Compound	Symmetry	Case	expt.	Functional	Remark	Result
V5Cr6MoGe4	C2	-	-	DFT (PBEsol)	-	density of states within about 0.4 eV of the Fermi level 0.589 states/eV per atom; energy of mixing from Cr3Mo3Ge2 and V3Cr3Ge2 in the R32 structure -2.808 meV/atom
SrNiH$_6$(11$\bar{2}$0) slab	#166	7.0 Å thin film	-	HSEsol+SOC	doubtful: it includes the strain energy of another functional's geometry	surface energy 0.7 J/m2
Ag$_2$Al$_2$SSe$_3$	#5	-	-	r2SCAN meta-GGA	-	mean electron effective mass 0.18 m_e
ordered Hf$_{0.75}$Ti$_{0.25}$O$_2$	#215	$\mathrm{F_{O}}$ center (3-fold site), 1 in every 16 substituted	-	DFT (PBEsol)	-	substitution energy 1.0 eV
MgCd$_2$HgS$_4$	#121	$\mathrm{Br_{S}}$ center, 1 in every 16 substituted	-	r2SCAN meta-GGA	-	lattice constant a 5.883 Å; lattice constant c 11.77 Å; mean distance from the doped site to its 4 nearest neighbours 2.871 Å; change in volume per atom 2.633 %
Ba$_2$Sr$_6$Au	#225	-	-	r2SCAN meta-GGA	-	volume 54 Å³/atom
NbWTi4Si2C8	Pm	-	-	r2SCAN meta-GGA	-	formation energy -0.2 eV/atom
W$_3$VS$_7$Te	#1	-	-	rVV10	doubtful: it relaxed to a cell whose proportions differ from the given one's by over 8%	density of states within about 0.4 eV of the Fermi level 0.367 states/eV per atom
discandium trisulfide(001) slab	#70	21.8 Å thin film	-	r2SCAN+D3(BJ)	-	ionization energy 5.7 eV
Hf$_3$RuCu$_2$	#123	-	-	optB88-vdW	doubtful: it includes the strain energy of another functional's geometry	formation energy -0.4 eV/atom
UCuGa(10$\bar{1}$0) slab	#194	15.8 Å thin film	-	DFT (PBEsol)	-	net magnetic moment 0.8 μB/atom
trigermanium tetranitride	-	(0001) thin film, roughly 8 Å in thickness, outermost N sites occupied by P	-	HSEsol	-	ionization energy 6.6 eV
MgLa$_2$(001) slab	#63	8.6 Å thin film	-	HSE12s	doubtful: the cells may differ in a second way, such as a distortion that only some of them made, so their differences needn't come from the stated change	work function 3.1 eV
zirconium orthogermanate	#15	$\mathrm{Ir_{Ge}}$ center, 1 in every 4 substituted	-	DFT (PBEsol)	-	net spin moment of the cell 1 μB; largest spin moment on one atom 0.621 μB
Pd$_7$SnP$_2$Te$_2$	#139	$\mathrm{Cl_{Te}}$ center, 1 in every 4 substituted	-	r2SCAN meta-GGA	-	lattice constant a 3.928 Å; lattice constant c 28.57 Å; mean distance from the doped site to its 5 nearest neighbours 2.763 Å; change in volume per atom -0.953 %
potassium thallium iron oxide (K₂TlFeO₄)	I4̄	-	-	N12	not the ground state	elastic constant C44 25.61 GPa; largest spin moment on one atom 3.639 μB; Poisson's ratio (Hill average) 0.366; longitudinal speed of sound in a polycrystal 3.624 km/s; transverse speed of sound in a polycrystal 1.664 km/s; elastic Debye temperature 214.9 K
Li$_2$MgIn(110) slab	#225	14.1 Å thin film	-	HSE06 hybrid DFT	doubtful: it includes the strain energy of another functional's geometry	surface energy 0.7 J/m2
TaMnTe$_2$	-	neutral $\mathrm{V_{Mn}}$ center in a sheet, 32-site supercell, all Δμ = 0 relative to the elemental phases	-	MACE-MPA-0 (machine-learned potential)	-	formation energy 0.3 eV
Ca$_3$Zn$_2$As$_4$	#12	$\mathrm{Mg_{Zn}}$ center, 1 in every 8 substituted	-	PET-OMat-S (machine-learned potential)	-	substitution energy -0.4 eV
MgCuAs	P3m1	(11-20) surface, 6.2 Å film	-	r2SCAN meta-GGA	-	mean distance to the nearest neighbour 2.453 Å; distance between the film's outermost nuclei 4.855 Å; shortest distance between two atoms 2.306 Å
hexagonal Ni$_3$Sn	-	$\mathrm{Y_{Sn}}$ center, 1 in every 6 substituted	-	r2SCAN+SOC	-	substitution energy -0.1 eV
strontium scandium ruthenium oxide (Sr₂ScRuO₆)	R3̄	-	Sr2ScRuO6 (P21/c): ordered moment = 1.97 μB (for Ru, 3 K, neutron powder diffraction)	r2SCAN meta-GGA	not the ground state	largest spin moment on one atom 1.766 μB
MgCd$_3$Zn$_2$S$_6$	#8	-	-	r2SCAN meta-GGA	-	volume 23 Å³/atom
Ni$_3$Fe(0001) slab	#194	6.0 Å thin film	-	r2SCAN meta-GGA	-	work function 5.1 eV